DFT results

zinc silicate-III (space group Pnma, No. 62) / hybrid DFT (HSE06) / calculated band-gap energy 4.66 eV; vs experiment: Zn2SiO4 (willemite, R-3): band gap = 5.4 eV
NaAgGa$_{2}$O$_{4}$ (space group I-4, No. 82) / hybrid DFT (HSE06) / calculated band-gap energy 2.46 eV
Sr$_{4}$Zr$_{3}$TiO$_{12}$ (space group P-1, No. 2) / hybrid DFT (HSE06) / calculated band-gap energy 4.26 eV
KAgSe (space group P4/nmm) / hybrid DFT (HSE06) / calculated band-gap energy 1.43 eV
NaSbTe2 (space group R-3m) / HSE06+D3 / calculated band-gap energy 1.20 eV; vs experiment: NaSbTe2 (alloy, Fm-3m): band gap = 0.47 eV
CaReN3 (space group C2/c) / hybrid DFT (HSE06) / calculated band-gap energy 2.82 eV
spinel magnesium chromite / hybrid DFT (HSE06) / calculated band-gap energy 4.75 eV; vs experiment: MgCr2O4 (Fd-3m): band gap = 2.98 eV (nanostructure)
Ca$_{7}$Sn$_{3}$O$_{2}$ (space group Cmmm, No. 65) / hybrid DFT (HSE06) / calculated band-gap energy 0.00 eV
CaMnO$_{2}$Cl (space group C2/m, No. 12) / hybrid DFT (HSE06) / calculated band-gap energy 2.93 eV
Zn$_{2}$TeS (space group Cm, No. 8) / hybrid DFT (HSE06) / calculated band-gap energy 2.15 eV; vs experiment: ZnS0.5Te0.5 (alloy): band gap = 2.36 eV
Ca$_{2}$ZrO$_{4}$ (space group Pbam, No. 55) / DD-RSH-CAM with spin-orbit coupling / calculated band-gap energy 6.95 eV
Ca$_{2}$HfO$_{4}$ (space group Pbam, No. 55) / hybrid DFT (HSE06) / calculated band-gap energy 5.47 eV
MgCdGe$_{2}$P$_{4}$ (space group I-4, No. 82) / hybrid DFT (HSE06) / calculated band-gap energy 2.19 eV
Ca5Sb2Te2 (space group Cmce) / hybrid DFT (HSE06) / calculated band-gap energy 1.31 eV
Na$_{5}$InO$_{4}$ (space group Pmmn, No. 59) / hybrid DFT (HSE06) / calculated band-gap energy 3.30 eV
BaY2PdO5 (space group P4/mbm) / DFT (r2SCAN) / calculated band-gap energy 2.52 eV